Computed values

Compound & Symmetry & System & experiment & Theory & Remark & Result \\
\hline
GaAl3PSb3 & Amm2 & - & - & PBE0 & - & theoretical electronic band gap 1.5 eV \\
trigonal MgGeN2 & P3m1 & - & MgGeN2 (Pna21): band gap = 4.28 eV (film, optical transmittance) & DFT-PBEsol & - & theoretical electronic band gap 0.2 eV \\
rhombohedral Ga5PAs2Sb2 & R3m & - & - & PET-OMat-S (machine-learned potential) & - & bulk modulus B0 54 GPa \\
L12 FeNi3 (111) surface & Pm-3m & 6.0 Å film & - & DFT-PBEsol & - & vacuum work function 5.2 eV \\
tetragonal FeCoNi & I4mm & substitutional Pt on the Co site, 1 in 9 & - & DFT (r2SCAN) & - & N(E) within ~0.4 eV of EF 0.778 states/eV per atom; spin polarization near EF -66.31 %; net magnetic moment of the simulation cell (spin only) 46.83 μB; maximum local spin moment 2.928 μB \\
trigonal Ag3In3Sn2 & P3m1 & substitutional Zn on the In site (next to 9 In and 3 Sn), 1 in 12 & - & DFT (LDA) & - & a 3.179 Å; lattice parameter c 19.33 Å; average distance from the dopant site to its 12 nearest neighbors 3.227 Å; per-atom volume change ΔV/V0 -1.405 % \\
trigonal Hg3Mg3SeS5 & P31m & - & - & DFT (LDA) & doubtful: it includes the strain energy of another functional's geometry & formation enthalpy -0.8 eV atom⁻¹ \\
monoclinic Na3BN2 & P21/c & substitutional Hg on the B site, 1 in 4 & - & hybrid DFT (HSE06) & doubtful & theoretical largest spacing between adjacent energy levels near the Fermi level 1.338 eV \\